First-principles data

Mg3PdZn, (110)-oriented film, slab thickness of about 9 Å, indexed in the ordered cell, Mg atoms nearest the surface replaced with Cd by HSE06 hybrid DFT → electron work function 3.80 eV
geikielite (MgTiO3) [R-3], Ge substituting for O, 1 in 24 by r2SCAN-L (remark: doubtful: it includes the strain energy of another functional's geometry) → substitution energy E_sub 10.15 eV
ScAu2Al [Fm-3m], neutral Al-on-Sc antisite, 32-atom cell, from the pure elements by PET-MAD-S 1.6 (machine-learned potential) → energy of formation 1.84 eV
LaRhNiGa2 [P4/nmm] by HSE06 hybrid DFT → calculated band-gap energy 0.00 eV
HfTaNb [I4mm, #107] by WC → density of electronic states g(E) within roughly 0.2 eV on either side of the Fermi level 1.332 states/eV per atom, ⟨vF⟩ 3.735 10⁵ m/s
TaSn2 [Fddd, #70] by PET-OMAD-S (machine-learned potential) → average volume per atom 21.8 Å3/atom [expt.: volume = 22.04 Å³/atom (diffraction)]
Hf2ZrTiSe8 [C2/m], V substituting for Hf, 1 in 8 by HSE06+D3(BJ) → calculated widest gap in the density of states around EF 0.430 eV, net μ_spin per cell 1 μ_B, largest local spin magnetic moment μ_spin 1.891 μ_B
Pd6Ge2Sb [P31m, #157], lead-for-antimony substitution, substitution level 1/6 by r2SCAN+rVV10 → density of electronic states g(E) within roughly 0.4 eV on either side of the Fermi level 0.204 states/eV per atom
ordered CdI0.25Br1.75 [Pm, #6] by rVV10 (remark: doubtful: it relaxed to a cell whose proportions differ from the given one's by over 8%) → CBM effective mass 0.23 m_0
Cu9Zn2Ge [P4/mmm, #123], cadmium-for-zinc substitution, substitution level 1/8 by GGA-PBEsol → substitution energy E_sub 0.62 eV
CoPt4Ni4 [I4/mmm] by r2SCAN+rVV10 (remark: doubtful: it includes the strain energy of another functional's geometry) → E_form -0.06 eV per atom
Ba2FeTaO6 [P4/mmm, #123], neutral iron-on-barium antisite, 30-atom supercell by HSE06 hybrid DFT (remark: not the ground state) → density of electronic states g(E) within roughly 0.4 eV on either side of the Fermi level 0.001 states/eV per atom, net μ_spin per cell 19 μ_B, largest local spin magnetic moment μ_spin 4.186 μ_B